DFT results

Sr3V2O8 [R-3m], +1.5% biaxial strain in the (10-10) plane | DFT (r2SCAN) | ε_zz (z normal to the (10-10) plane): -1.414 %
Hf2CGe [R3m] | DFT-PBEsol | second-order elastic constant C13: 104.4 GPa | second-order elastic constant C33: 291.7 GPa | second-order elastic constant C44: 109.8 GPa | Drude ħω_p (rms average over x, y and z): 5.271 eV | unscreened plasma energy in the basal plane: 5.791 eV | unscreened plasma frequency along c: 4.036 eV
ordered CdS0.25Se0.75 [Pm, No. 6], under biaxial strain of -1.6% in the (001) plane | DFT-PBEsol | energy relative to the unstrained structure: 3.104 meV atom⁻¹ | average of the two in-plane principal stresses (tension taken as positive): -1.137 GPa
ZnCd4SSeTe3 [Cm, No. 8], at the lattice parameters of Mg4ZnSSeTe3 | DFT (r2SCAN) | mean nearest-neighbour (NN) spacing: 2.571 Å | mean Cd-site bond distance (CN = 4): 2.716 Å
PbGeTe4 [I422, No. 97] | DFT-PBEsol (remark: without LO-TO splitting) | ω_max(Γ): 164 1/cm
CaLaPdZn [F-43m, No. 216] | hybrid DFT (HSE06) | second-order elastic constant C44: 21.60 GPa | Poisson's ratio from the Hill-averaged bulk and shear moduli: 0.321 | longitudinal wave speed c_L in a polycrystal: 3.667 km s⁻¹ | transverse acoustic velocity v_T in polycrystalline form: 1.882 km s⁻¹ | Debye temperature (elastic): 215.2 K
Cd3HgS2Se2 [R3m, No. 160] | DFT (r2SCAN) | lowest zone-center optical phonon frequency (negative if imaginary): 20.73 1/cm
Zn2CdAl2 [I4/mmm, No. 139] | vdW-DF-cx | formation energy per atom: 0.11 eV atom⁻¹
Ba2ZnSeO6 [Fm-3m, No. 225] | hybrid DFT (HSE06) | theoretical direct gap E_g,dir: 1.417 eV
geikielite (MgTiO3) [R-3, No. 148], under uniaxial strain of -3.6% in the [1-100] direction, other dimensions fixed | DFT-PBEsol (remark: without LO-TO splitting) | ω_max(Γ): 733 1/cm [experiment: unstrained MgTiO3 (R-3): highest zone-centre phonon 714 cm⁻¹ (powder, 293 K, Raman spectroscopy)]
C15 LaPt2 [Fd-3m, No. 227] | vdW-DF3-opt1 (remark: without LO-TO splitting) | ω_max(Γ): 205 1/cm
HfSnSe4 [Cmmm, No. 65] | DFT (r2SCAN) | D_calc: 6.361 g/cc | mean nearest-neighbour (NN) spacing: 2.641 Å | unit cell dimension a: 8.930 Å | length of lattice vector b: 9.098 Å | lattice parameter c: 3.940 Å | mean Se-site bond distance (CN = 3): 2.677 Å
Ag2InBS4 [I-4, No. 82] | rMS-RPBEl | cell volume per atom: 20.6 Å^3/atom
CaAgCu4 [F-43m] | MS2 | DOS within ~0.2 eV of E_F: 0.467 states/eV per atom
ordered ZnTe0.5Se0.5 [P-4m2, No. 115] | DFT (LDA) | cell volume per atom: 24.5 Å^3/atom
BaMgC2O6 [R-3], on the lattice of SrMgC2O6 | DFT-PBEsol | lowest zone-center optical phonon frequency (negative if imaginary): -40.82 1/cm | average ε_∞: 2.919 | n_avg (long-wavelength limit, mean over directions): 1.708 | optical anisotropy Δn (n_e − n_o): -0.193 [experiment: unstrained BaMgC2O6 (norsethite): refractive index 1.694 (at 589 nm, in the basal plane)]